Calculated properties

Q: What does rVV10 give for BiSbSe2Te (P21/m) (at 3 GPa)?
A: The cell volume per atom is 29 A^3/atom.

Q: What does PET-MAD-S 1.6 (machine-learned potential) give for KSiTl (P6̄m2, No. 187)?
A: The cell volume per atom is 32 A^3/atom.

Task: estimate the r²SCAN result for BaF₆Mo (R3̄, No. 148).
Answer: cell volume per atom 24 A^3/atom

Task: estimate the GGA-PBEsol result for AsLaNZn (R3m, No. 160).
Answer: cell volume per atom 20 A^3/atom

Q: What does HSE give for Cu₄InLa (F4̄3m, No. 216) ((001) biaxial strain, ε = +2%)?
A: The cell volume per atom is 17 A^3/atom.

In experiments on BiSBr (Pnma), the volume is 26.00 Å³/atom (diffraction).
Task: estimate the rVV10 result for bismuth sulfobromide (P2₁/m, No. 11).
Answer: cell volume per atom 31 A^3/atom

Q: What does PBEsol+D3(BJ) give for N (P42/mnm) (at 1 GPa)?
A: The cell volume per atom is 17 A^3/atom.

Task: estimate the r²SCAN result for C₄NbTa₂V (P4/mmm, No. 123).
Answer: cell volume per atom 11 A^3/atom

Q: What does HSE06+D3(BJ) give for S₃Se₂TeTi₃ (R3, No. 146)?
A: The cell volume per atom is 20 A^3/atom.

Q: What does AM05 give for lithium disulfide (P1̄, No. 2)?
A: The cell volume per atom is 18 A^3/atom.

Task: estimate the GFN1-xTB (tight binding) result for ZrSi3C4 (R3m).
Answer: cell volume per atom 13 A^3/atom

Experiment gives Ag (P63/mmc) a volume of 18.04 Å³/atom (diffraction).
Q: What does MACE-MPA-0 (machine-learned potential) give for 4H-silver?
A: The cell volume per atom is 18 A^3/atom.